DFT results

InGaN2 in Pmn2_1, orthorhombic by HSE06@PBE -> theoretical band gap 1.5 eV; vs measured: In0.5Ga0.5N (alloy, wurtzite, P63mc): band gap 1.75 eV (film, 295 K, optical absorption)
WSSe in R3m, rhombohedral by HSE06 hybrid DFT -> theoretical band gap 1.3 eV; vs measured: WSSe (R3m): optical gap 1.77 eV (film, 1 layer, 295 K, micro-photoluminescence peak)
PdSe2 in Pa-3 by HSE06 hybrid DFT -> theoretical band gap 0.0 eV; vs measured: PdSe2 (Pbca): band gap 0.4 eV (thermal gap)
(11-20) Ga3PAsSb surface in P3m1, trigonal, thickness t = 8.2 Å by WC -> theoretical band gap 0.9 eV
(010) Sc2Nb2AuAg surface in Cm, monoclinic, thickness t = 4.5 Å by r2SCAN meta-GGA -> theoretical band gap 0.0 eV
(11-20) Li4NCl surface in R-3m, rhombohedral, thickness t = 7.2 Å by HSE06@PBE -> theoretical band gap 2.5 eV
(010) YScInN3 surface in Imm2, orthorhombic, thickness t = 7.1 Å by DFT (PBE) -> theoretical band gap 1.2 eV
NiGe, (001) film, about 12 Å thick, with Al for the outermost Ge by DFT-LDA -> theoretical band gap 0.0 eV